Calculated properties

Crystal	Space group	Theory	Result	experiment
K3Pa3PuSe8	R-3m	r2SCAN+rVV10	mean atomic volume 31.1 A^3/atom	-
Rh4PtZn2Sn	P4/mmm	r2SCAN meta-GGA	average partial charge on rhodium by Bader partitioning -0.36 e; average partial charge on platinum by Bader partitioning -0.39 e; average partial charge on zinc by Bader partitioning 0.51 e; average partial charge on tin by Bader partitioning 0.82 e	-
Sr3Ca2Cu	Immm	r2SCAN meta-GGA	elastic stiffness constant C44 11.4 GPa; elastic stiffness constant C55 4.2 GPa; elastic stiffness constant C66 10.7 GPa	-
YAu2Sn	P6_3/mmc	r2SCAN meta-GGA	optical reflectivity R at 450 nm 51 %; optical reflectivity R at 550 nm 50 %; optical reflectivity R at 633 nm 54 %; optical reflectivity R at 650 nm 51 %	-
LaPd2ZnAl	P4/nmm	r2SCAN meta-GGA	bulk modulus 100 GPa	-
BaGaSi	P63/mmc	r2SCAN meta-GGA	lightness (L*) 70; a* value -5; b* coordinate in CIELAB colour space 6; CIE 1976 a,b chroma 7	-
LaIrSi	P213	r2SCAN meta-GGA	density of electronic states at ε_F 0.31 per eV per atom	-
Cu2InGaTe4	I-42m	r2SCAN+rVV10	main component V_zz of the EFG tensor at Cu -0.65 ×10²¹ V/m²; asymmetry parameter η of the Cu EFG tensor 0.00; size of the Cu NMR quadrupolar coupling C_Q 3.45 MHz; Cu NQR frequency ν_NQR (highest line) 1.72 MHz; main component V_zz of the EFG tensor at In 0.84 ×10²¹ V/m²; asymmetry parameter η of the In EFG tensor 0.00	-
Rb2MoO3(SeO3)	Pnma	r2SCAN meta-GGA	elastic stiffness constant C11 52.9 GPa; elastic stiffness constant C12 19.4 GPa; elastic stiffness constant C13 12.8 GPa; elastic stiffness constant C22 55.4 GPa; elastic stiffness constant C23 10.6 GPa; elastic stiffness constant C33 46.2 GPa	-
AlVTe2O8	P2_1/c	r2SCAN+rVV10	main component V_zz of the EFG tensor at Al -1.89 ×10²¹ V/m²; asymmetry parameter η of the Al EFG tensor 0.75; size of the Al NMR quadrupolar coupling C_Q 6.69 MHz; Al NQR frequency ν_NQR (highest line) 1.84 MHz; main component V_zz of the EFG tensor at V 2.86 ×10²¹ V/m²; asymmetry parameter η of the V EFG tensor 0.71	-
Rb2AuF	Pnma	r2SCAN+rVV10	mean atomic volume 30.5 A^3/atom	-
Nd2Mn3Sb4S12	P-1	r2SCAN meta-GGA	mean atomic volume 22.4 A^3/atom	Nd2Mn3Sb4S12 (C2/m): volume 22.25 Å³/atom (293 K, diffraction)
Ti4Ta3Nb4	C2/m	r2SCAN meta-GGA	net magnetic moment μ 0.00 μB per atom	-
Ca4PtAu3	Pmm2	r2SCAN meta-GGA	mean atomic volume 24.6 A^3/atom	-
RaFeIO6	P312	r2SCAN meta-GGA	energy above the convex hull 0.0 meV/atom; energy of cohesion 4.16 eV per atom; density ρ 5.91 g/cm^3; heat of formation with spin-orbit effects included -1.435 eV per atom	-
CaPb4Se5	I4/mmm	r2SCAN shifted to the HSE06 gap+SOC	zero-frequency electronic refractive index 4.25; high-frequency dielectric constant 18.1; n(589 nm) 4.86; birefringence Δn at long wavelengths 0.521; Δn at 589 nm 0.546; threshold energy for direct absorption of 1 per micrometer 0.52 eV	-
Ca2In5Ga	I4/mmm	r2SCAN meta-GGA	E_f -0.38 eV per atom	-
YCo4Sn4Ge2	I-42m	r2SCAN meta-GGA	bulk modulus 121 GPa	-
LaGaSnGe	Pmmm	r2SCAN meta-GGA	E_f -0.50 eV per atom	-
Cr2MnFeN	P4/mmm	r2SCAN meta-GGA	average partial charge on chromium by Bader partitioning 0.67 e; average partial charge on manganese by Bader partitioning 0.11 e; average partial charge on iron by Bader partitioning 0.22 e; average partial charge on nitrogen by Bader partitioning -1.66 e	-
K2Pt3PuO12	R-3m	r2SCAN meta-GGA	net magnetic moment μ 0.11 μB per atom	-
Mg2ZnAl	Cm	r2SCAN meta-GGA	absorptive part of the interband relative permittivity at 3 eV 5.6; absorptive part of the interband relative permittivity at 5 eV 1.2	-
HfZrP	Pnma	r2SCAN meta-GGA	DOS(E_F) (with SOC) 0.60 per eV per atom; cohesive energy per atom with spin-orbit coupling (SOC) 6.14 eV per atom	-
Mn2Rh3Pt3	Pmmm	r2SCAN meta-GGA	distance between the nearest rhodium and platinum atoms 2.70 Å; distance between the nearest manganese and rhodium atoms 2.71 Å	-
Ti6NbAl5	Cmmm	r2SCAN meta-GGA	distance between the nearest titanium and aluminum atoms 2.68 Å; distance between the nearest titanium and niobium atoms 2.76 Å	-
ZrRhPdAl	I-4m2	r2SCAN meta-GGA	avg. Im ε_inter for λ from 800 to 2500 nm 29	-
GdMo16O44	P1	r2SCAN+U	bulk modulus 36 GPa	-
Cs2NaMn(CN)6	P2_1/c	r2SCAN meta-GGA	b-axis electron effective mass 11 m_0; effective mass of electrons at an angle of 11° to the crystallographic a axis 22 m_0	-
Sn(BF4)F	Cc	r2SCAN+rVV10	elastic stiffness constant C11 74.1 GPa; elastic stiffness constant C12 16.4 GPa; elastic stiffness constant C13 18.4 GPa; elastic stiffness constant C22 22.8 GPa; elastic stiffness constant C23 12.3 GPa; elastic stiffness constant C33 23.1 GPa	-
YTi2Sn	Cmcm	r2SCAN meta-GGA	DOS(E_F) (with SOC) 0.46 per eV per atom	-
Mg3PdGa	Pmmn	r2SCAN meta-GGA	average Bader volume of Mg 7.2 Å^3; average Bader volume of Pd 37.1 Å^3; average Bader volume of Ga 35.0 Å^3	-
ZrRhCu	Imm2	r2SCAN meta-GGA	main component V_zz of the EFG tensor at Zr 3.19 ×10²¹ V/m²; asymmetry parameter η of the Zr EFG tensor 0.71; size of the Zr NMR quadrupolar coupling C_Q 13.6 MHz; Zr NQR frequency ν_NQR (highest line) 3.77 MHz; main component V_zz of the EFG tensor at Rh -11.4 ×10²¹ V/m²; asymmetry parameter η of the Rh EFG tensor 0.32	-